{"compound": "tetragonal ordered Ba₀.₅Ca₀.₅HfO₃", "space_group": "I4̄2m, no. 121", "method": "r2SCANh", "theoretical minimum direct band gap [eV]": 5.610}
{"compound": "rhombohedral ordered Ga₀.₅Al₁.₅S₃", "space_group": "R3, no. 146", "system": "(0001) biaxial strain, ε = -0.8%", "method": "HSE06+D3(BJ)", "theoretical minimum direct band gap [eV]": 3.032}
{"compound": "RbNaO8Br2", "space_group": "R3m", "system": "on the lattice of RbNaO8Cl2", "method": "PBE0@PBE", "theoretical minimum direct band gap [eV]": 5.131}
{"compound": "3C-SiC", "space_group": "F-43m", "system": "+2.4% uniaxial strain along [001], other dimensions held", "method": "RPBE", "theoretical minimum direct band gap [eV]": 4.467, "observed": "unstrained SiC (cubic, F-43m): smallest direct gap 6.0 eV (300 K)"}
{"compound": "hexagonal PbSiC₂", "space_group": "P6₃mc, no. 186", "system": "in the SnSiC₂ lattice", "method": "DFT (r2SCAN)", "theoretical minimum direct band gap [eV]": 1.321}
{"compound": "tetragonal Pb₂AlNbO₆", "space_group": "P4/mmm, no. 123", "method": "DFT-PBE", "theoretical minimum direct band gap [eV]": 0.776}
{"compound": "monoclinic ordered Ga₀.₇₅Al₀.₂₅N", "space_group": "Cm, no. 8", "method": "HSE06@PBE", "theoretical minimum direct band gap [eV]": 3.933, "observed": "Ga0.75Al0.25N (alloy, P63mc): band gap 3.95 eV (film, 106 nm, 300 K, spectroscopic ellipsometry)"}
{"compound": "In3Al2Sb5", "space_group": "Imm2", "system": "on the lattice of Ga3Al2Sb5", "method": "DFT (r2SCAN)", "theoretical minimum direct band gap [eV]": 1.061}
{"compound": "hexagonal NaCa₄AsO₃", "space_group": "P6̄m2, no. 187", "method": "RPBE", "theoretical minimum direct band gap [eV]": 1.180}
{"compound": "orthorhombic SrBiO₂I", "space_group": "Cmcm, no. 63", "method": "HSE06@PBE", "theoretical minimum direct band gap [eV]": 4.244}
{"compound": "tetragonal ordered CuAl₀.₅Ga₀.₅S₂", "space_group": "I4̄, no. 82", "system": "(001) plane strained biaxially by -3%, remaining dimensions unchanged", "method": "PBE0", "theoretical minimum direct band gap [eV]": 3.429}
{"compound": "rhombohedral SnGeBi₂Te₅", "space_group": "R3m, no. 160", "method": "DFT (LDA)", "remark": "doubtful: the gap is so narrow that the bands may be crossed or inverted", "theoretical minimum direct band gap [eV]": 0.074}
{"compound": "LiBiCl₄", "system": "ultrathin sheet, biaxially strained in plane by -0.75%", "method": "HSE06@PBE", "theoretical minimum direct band gap [eV]": 4.125}
{"compound": "orthorhombic In₂GaP₃", "space_group": "Imm2, no. 44", "system": "+1.6% uniaxial strain parallel to [010]", "method": "GW (G0W0 from PBE)", "theoretical minimum direct band gap [eV]": 1.454}
{"compound": "orthorhombic ordered W₀.₂₅Mo₀.₇₅S₀.₅Te₁.₅", "space_group": "Imm2, no. 44", "method": "DFT-PBE", "theoretical minimum direct band gap [eV]": 0.544}
{"compound": "trigonal ordered CuIn₀.₂₅Ga₀.₇₅O₂", "space_group": "P3̄m1, no. 164", "method": "DFT-PBEsol", "theoretical minimum direct band gap [eV]": 1.122}